Simulation summary

Calculations on CsAu2Bi2 (I4/mmm) with PBE yield a cell volume per atom of 32.5 Å3/atom. With r2SCAN, we obtain for cubic CaLa₂O₄ (Fd3̄m) a cell volume per atom of 18.6 Å3/atom. Calculations on IrTe2 (C2/m) with r²SCAN+rVV10 yield a cell volume per atom of 23.9 Å3/atom. When IrTe2 (C2) is measured, the volume is 23.77 Å³/atom (100 K, diffraction). With r2SCAN, we obtain for spinel MgIn₂O₄ (Fd3̄m) a cell volume per atom of 12.8 Å3/atom. Calculations on monoclinic HBO₂ (P2₁) with r2SCAN yield a cell volume per atom of 6.9 Å3/atom. Experiment gives HBO2 (P21/c) a volume of 8.79 Å³/atom (183 K, diffraction). With r²SCAN+rVV10, we obtain for orthorhombic CsKPdSe₂ (Pmmn) a cell volume per atom of 29.0 Å3/atom. Calculations on orthorhombic K₃MoOHS₄ (Pmn2₁) with r²SCAN+rVV10 yield a cell volume per atom of 24.1 Å3/atom. Calculations on tetragonal ScHf₂Ti₅N₈ (I4/mmm) with r2SCAN yield a cell volume per atom of 10.3 Å3/atom. Calculations on S3O8 (P1) with r²SCAN+rVV10 yield a cell volume per atom of 14.3 Å3/atom. With HSE06, we obtain for tetragonal CdZnSi₂As₄ (I4̄) a cell volume per atom of 22.8 Å3/atom. With PBE, we obtain for tetragonal HgTh₂N₂ (I4/mmm) a cell volume per atom of 21.9 Å3/atom. With r²SCAN+rVV10, we obtain for PdBrCl (P21/c) a cell volume per atom of 24.4 Å3/atom.